r2SCAN+rVV10 gives neutral V<sub>Te</sub> (site 2 of 8) in W<sub>2</sub>TiMoTe<sub>8</sub> (tungsten titanium molybdenum telluride) (#156) (36-atom cell) a DOS near E<sub>F</sub> (about ±0.4 eV) of 0.335 states/eV per atom.

r2SCAN+rVV10 gives MnTe2 (Cmcm) a DOS near E<sub>F</sub> (about ±0.4 eV) of 0.269 states/eV per atom and a maximum local spin moment of 3.656 Bohr magnetons. Measurements on MnTe2 (pyrite, Pa-3) find an ordered moment of 5 μB (for Mn).

r2SCAN+SOC gives Ba<sub>2</sub>CuN<sub>2</sub> (barium copper nitride) (#139) a DOS near E<sub>F</sub> (about ±0.4 eV) of 0.583 states/eV per atom.

HSE gives Hf substituting for Pd in B2 PdAl (Pm-3m) (6.25% Hf) a DOS near E<sub>F</sub> (about ±0.4 eV) of 0.337 states/eV per atom.

HISS gives Pd6CuAg3Sb2 (Cm) a DOS near E<sub>F</sub> (about ±0.4 eV) of 0.277 states/eV per atom.

r²SCAN gives a neutral V vacancy (next to 8 V) in V3W (Fm-3m) (32-atom cell) a DOS near E<sub>F</sub> (about ±0.4 eV) of 1.307 states/eV per atom.

r²SCAN gives a neutral Mo-on-W antisite in TiTaWMo (F-43m) (32-atom cell) a DOS near E<sub>F</sub> (about ±0.4 eV) of 1.162 states/eV per atom.

rev-vdW-DF2 predicts that a neutral Se interstitial in Mo3ReS6Se2 (Pmm2) (24-atom supercell) (remark: doubtful: the cells may differ in a second way, such as a distortion that only some of them made, so their differences needn't come from the stated change) has a DOS near E<sub>F</sub> (about ±0.4 eV) of 0.188 states/eV per atom.

r²SCAN gives Ga<sub>Ge</sub> in IrCoGe<sub>2</sub> (iridium cobalt germanide) (#225) (1 in 16) a DOS near E<sub>F</sub> (about ±0.4 eV) of 0.312 states/eV per atom, a spin polarization around the Fermi energy of 22.09 %, a net magnetic moment of the simulation cell (spin only) of 13.51 Bohr magnetons and a maximum local spin moment of 1.516 Bohr magnetons.

r²SCAN gives EuMgAl<sub>3</sub> intermetallic (#22) a DOS near E<sub>F</sub> (about ±0.4 eV) of 1.158 states/eV per atom, a spin polarization around the Fermi energy of 78.32 %, a Hill shear modulus of 41.68 GPa, an aggregate Young's modulus Y (VRH) of 99.46 GPa, a maximum local spin moment of 6.919 Bohr magnetons and a Poisson's ratio ν<sub>H</sub> in the Hill approximation of 0.193.

rVV10 gives a vanadium-for-Nb substitution in NbWMoS<sub>6</sub> (niobium tungsten molybdenum sulfide) (#156) (1 in 4) a DOS near E<sub>F</sub> (about ±0.4 eV) of 0.229 states/eV per atom, a spin polarization around the Fermi energy of -7.19 %, a net magnetic moment of the simulation cell (spin only) of 1.995 Bohr magnetons and a maximum local spin moment of 0.952 Bohr magnetons.

GGA-PBEsol predicts that neutral B<sub>i</sub> in Pd<sub>3</sub>AuP<sub>8</sub> (palladium gold phosphide) (#148) (24-atom cell) has a DOS near E<sub>F</sub> (about ±0.4 eV) of 0.345 states/eV per atom.

r²SCAN predicts that a neutral Cu vacancy in Co7Cu (Fm-3m) (32-atom cell) has a DOS near E<sub>F</sub> (about ±0.4 eV) of 0.878 states/eV per atom, a spin polarization around the Fermi energy of -71.63 % and a maximum local spin moment of 1.974 Bohr magnetons.

r²SCAN gives CGe<sub>3</sub>Si<sub>2</sub> (#119) a DOS near E<sub>F</sub> (about ±0.4 eV) of 0.047 states/eV per atom.

HSE gives a neutral Sc vacancy (next to 7 Ir, 1 Pt and 6 Sc) in Sc6Ir5Pt (Cmmm) (36-atom cell) a DOS near E<sub>F</sub> (about ±0.4 eV) of 0.252 states/eV per atom.

r²SCAN predicts that Mg<sub>4</sub>IrPdIn<sub>2</sub> intermetallic (#187) has a DOS near E<sub>F</sub> (about ±0.4 eV) of 0.425 states/eV per atom.

LDA gives Sn<sub>Ga</sub> in YPdGa<sub>2</sub> intermetallic (#63) (1 in 16) a DOS near E<sub>F</sub> (about ±0.4 eV) of 0.401 states/eV per atom.

HSE gives In substituting for Ga in V2RhGa (I4/mmm) (1 in 8) a DOS near E<sub>F</sub> (about ±0.4 eV) of 0.409 states/eV per atom.

r²SCAN gives Al<sub>B</sub> in Pt<sub>3</sub>B (platinum boride) (#17) (1 in 8) a DOS near E<sub>F</sub> (about ±0.4 eV) of 0.455 states/eV per atom.

GGA-PBEsol gives Ba<sub>2</sub>Cu<sub>3</sub>BiO<sub>6</sub> (barium copper bismuth oxide) (#123) a DOS near E<sub>F</sub> (about ±0.4 eV) of 0.439 states/eV per atom.

r²SCAN gives neutral V<sub>Ba</sub> in Ba<sub>4</sub>BiP (barium bismuth phosphide) (#123) (24-atom cell) a DOS near E<sub>F</sub> (about ±0.4 eV) of 0.572 states/eV per atom.

GGA-PBEsol gives Ti substituting for Nb (site 3 of 5) in TaNb12Sb3 (Pmmm) (4.17% Ti) a DOS near E<sub>F</sub> (about ±0.4 eV) of 0.797 states/eV per atom.

HSE predicts that L12 Fe<sub>3</sub>Ge has a DOS near E<sub>F</sub> (about ±0.4 eV) of 0.386 states/eV per atom, a spin polarization around the Fermi energy of -41.86 % and a maximum local spin moment of 3.018 Bohr magnetons. Measurements on Fe3Ge (Pm-3m) find an ordered moment of 2.2 μB (for Fe, by magnetisation measurements).

r²SCAN predicts that Al<sub>Ge</sub> in AsGe<sub>2</sub>La<sub>4</sub> (#122) (1 in 8) has a DOS near E<sub>F</sub> (about ±0.4 eV) of 0.699 states/eV per atom.

GGA-PBEsol predicts that neutral O<sub>i</sub> in MoPd<sub>2</sub> intermetallic (#139) (27-atom cell) has a DOS near E<sub>F</sub> (about ±0.4 eV) of 0.761 states/eV per atom.

r2SCAN+SOC gives a neutral In interstitial in Sr6AgIn (C2/m) (32-atom cell) a DOS near E<sub>F</sub> (about ±0.4 eV) of 0.880 states/eV per atom.

r²SCAN gives Zn substituting for Nb in D022 NbPd3 (I4/mmm) (1 in 9) a DOS near E<sub>F</sub> (about ±0.4 eV) of 0.471 states/eV per atom.

optB88-vdW gives La2ScIr4Sb3 (C222) a DOS near E<sub>F</sub> (about ±0.4 eV) of 0.636 states/eV per atom.

vdW-DF-cx gives IrB<sub>3</sub> (iridium boride) (#187) a DOS near E<sub>F</sub> (about ±0.4 eV) of 0.435 states/eV per atom.

SCAN+rVV10 gives CuRe<sub>2</sub>Co<sub>3</sub>Si<sub>3</sub> (copper rhenium cobalt silicide) (#38) a DOS near E<sub>F</sub> (about ±0.4 eV) of 0.865 states/eV per atom.

r²SCAN gives neutral O<sub>i</sub> in CrRh<sub>7</sub> intermetallic (#225) (32-atom cell) a DOS near E<sub>F</sub> (about ±0.4 eV) of 1.129 states/eV per atom, a spin polarization around the Fermi energy of 15.20 %, a net magnetic moment of the simulation cell (spin only) of 6.875 Bohr magnetons and a maximum local spin moment of 2.922 Bohr magnetons.

GGA-PBEsol predicts that BaZnGa<sub>2</sub>Al intermetallic (#119) has a DOS near E<sub>F</sub> (about ±0.4 eV) of 0.337 states/eV per atom.